PET-MAD-S 1.6 (machine-learned potential) run on hexagonal-diamond germanium (space group P63/mmc, No. 194), (0001) plane strained biaxially by -1.2% (remark: without LO-TO splitting) finished: ω_max(Γ) = 294 cm^-1; vs experiment: unstrained Ge (4-layer polytype, P63/mmc): highest zone-centre phonon 299 cm⁻¹ (powder, Raman)
PBEsol run on Pt2Fe3 (space group P4/mmm, No. 123), FM ordering finished: mean density of states in a window of roughly ±0.4 eV centred on EF = 0.851 states/eV per atom, spin polarization near the Fermi level = -27.61 %, Hill-averaged shear modulus GH = 93.07 GPa, Hill Young's modulus EH = 244.1 GPa, c11 = 366.4 GPa, c12 = 95.33 GPa
SevenNet-l3i5 (machine-learned potential) run on PdPtSi (space group Pm, No. 6) (remark: without LO-TO splitting) finished: ω_max(Γ) = 386 cm^-1
PET-OMat-S+D3(BJ) (machine-learned potential) run on CdI2-type tin diselenide, (0001) plane strained biaxially by +2% finished: ΔE vs. the undeformed cell = 3.616 meV/atom, mean in-plane stress σ∥ (positive = tensile) = 1.337 GPa
PET-OMat-S (machine-learned potential) run on NiTiZr2Si4 (space group Pm, No. 6) finished: formation enthalpy = -0.6 eV atom⁻¹
PBEsol run on Sn4PbS5 (space group I4/mmm, No. 139), ε_[110] = -2%, uniaxial finished: V/N = 24 Å^3/atom
PET-OMAD-S (machine-learned potential) run on boron antimonide (BSb) (space group P4/nmm, No. 129) (remark: doubtful: it includes the strain energy of another functional's geometry) finished: formation enthalpy = 0.9 eV atom⁻¹
PBEsol run on B1 lithium chloride, uniaxial [001] strain of +1.6%, laterally clamped finished: lowest zone-center optical phonon frequency (negative if imaginary) = 171.9 cm^-1, average high-frequency dielectric constant = 3.059, direction-averaged n(0) = 1.749, birefringence n∥ − n⊥ relative to the optic axis = 0.003; vs experiment: unstrained LiCl (NaCl type, Fm-3m): electronic permittivity 2.7 (infrared reflectivity oscillator fit), refractive index 1.662 (at 589 nm, 291 K)